{"formula": "mercury zinc gallium sulfide HgZnGa4S8", "sg": "C2, no. 5", "xc": "r2SCAN", "remark": "doubtful: it includes the strain energy of another functional's geometry", "ΔE_f [eV/atom]": -0.8}
{"formula": "mitrofanovite Pt3Te4", "case": "+3% biaxial strain parallel to (0001), zero out-of-plane strain", "xc": "PBE+D3(BJ)", "mean NN distance [angstrom]": 2.685, "distance from platinum to the closest atom in its first coordination shell [angstrom]": 2.652, "longest Pt bond length in the first coordination shell [angstrom]": 2.768}
{"formula": "Ga4SeS3", "sg": "P3m1", "case": "+1.5% biaxial strain in the (0001) plane, other dimensions held", "xc": "PBE0@PBE", "calculated min. direct gap [eV]": 2.534}
{"formula": "Ti2ZrMoC4", "sg": "C2/m", "xc": "PET-OMat-S (machine-learned potential)", "remark": "without LO-TO splitting", "highest-frequency Γ mode without LO–TO splitting [1/cm]": 696}
{"formula": "Ag4Mn2O5", "sg": "Fddd", "xc": "PBE+U", "a [angstrom]": 5.832, "b [angstrom]": 9.564, "unit cell dimension c [angstrom]": 21.44}
{"formula": "wurtzite InSb", "sg": "P63mc", "xc": "PBE+D3(BJ)", "mean atomic volume [Å³ per atom]": 35, "measured": "InSb (F-43m): volume 33.98 Å³/atom (diffraction)"}
{"formula": "magnesium zinc sulfide Mg6ZnS7", "sg": "R-3m, no. 166", "xc": "MACE-MPA-0 (machine-learned potential)", "compression modulus [GPa]": 72}
{"formula": "gadolinium chromium germanide GdCrGe3", "sg": "P6_3/mmc, no. 194", "xc": "PBE+U", "magnetic moment [Bohr magnetons per atom]": 1.1}
{"formula": "diamond (carbon)", "xc": "PBEsol", "remark": "without LO-TO splitting", "highest-frequency Γ mode without LO–TO splitting [1/cm]": 1310, "measured": "highest zone-centre phonon 1332 cm⁻¹ (diamond, single crystal, T2g, Raman)"}
{"formula": "gallium aluminum nitride GaAl2N3", "sg": "P3m1, no. 156", "xc": "GW (G₀W₀@PBE)", "calculated band gap E_g [eV]": 4.2, "measured": "GaAl2N3 (alloy, P63mc): band gap 4.87 eV (film, optical transmittance and reflectance)"}
{"formula": "La4PdNiO8", "sg": "C2/m", "xc": "PBE", "remark": "not the ground state", "mean atomic volume [Å³ per atom]": 15}
{"formula": "sodium tantalum niobium oxide Na2TaNbO6", "sg": "R3, no. 146", "case": "(0001)-plane biaxial strain: -1%", "xc": "HSE06@PBE", "calculated min. direct gap [eV]": 4.594}
{"formula": "AlN (aluminum nitride)", "case": "2D sheet, isotropic in-plane strain of -1.6%", "xc": "rev-vdW-DF2", "lowest zone-centre optic mode frequency (negative when imaginary) [1/cm]": 406.1}
{"formula": "m-hafnium oxide", "xc": "PW91", "remark": "doubtful: it includes the strain energy of another functional's geometry", "energy relative to the fluorite phase [meV per atom]": -89.58}
{"formula": "ordered SrBr1.5I0.5", "sg": "P-6m2, no. 187", "case": "(10-10)-plane biaxial strain: +2.25%", "xc": "LDA", "lowest zone-centre optic mode frequency (negative when imaginary) [1/cm]": 16.86, "⟨ε_∞⟩": 2.838, "long-wavelength refractive index n_∞ averaged over polarisation directions": 1.685}
{"formula": "V6Ni16Si7", "sg": "Fm-3m", "xc": "PBE", "ΔE_f [eV/atom]": -0.5}
{"formula": "cubic lead zirconate", "xc": "PET-MAD-S 1.6 (machine-learned potential)", "compression modulus [GPa]": 169, "measured": "PbZrO3 (orthorhombic (I), Pbam): bulk modulus 154 GPa (K0' fixed at 4, Birch-Murnaghan fit, X-ray diffraction)"}
{"formula": "FePt3", "sg": "P4/mmm", "case": "+1.6% uniaxial strain along [001]", "xc": "PBEsol", "mean transverse normal strain [%]": -0.582}
{"formula": "NaCrSe2", "sg": "R-3m", "case": "on the lattice of NaCrS2", "xc": "PBEsol", "average electron effective mass [m_0]": 0.56}
{"formula": "Sb2SeTe2", "sg": "R3m", "case": "-1% uniaxial strain along [11-20]", "xc": "PET-OMat-S+D3(BJ) (machine-learned potential)", "total energy per atom referenced to zero strain [meV per atom]": 0.357, "stress along the uniaxial loading direction (positive for tension) [GPa]": -0.395}
{"formula": "Ni3O4 spinel", "case": "+3.6% [001]/[110] shear strain", "xc": "PBEsol", "calculated band gap E_g [eV]": 0.0}
{"formula": "Ir2CoAl", "sg": "P3m1", "xc": "revTPSS", "remark": "doubtful", "magnetic moment [Bohr magnetons per atom]": 0.3}
{"formula": "In3GaTe2Se2", "sg": "P3m1", "case": "+2% uniaxial strain along [1-100]", "xc": "r2SCAN+D3(BJ)", "mean transverse normal strain [%]": -0.499}
{"formula": "Ti-W-In compound TiWIn6", "sg": "C2/m, no. 12", "xc": "PBE", "ΔE_f [eV/atom]": 0.3}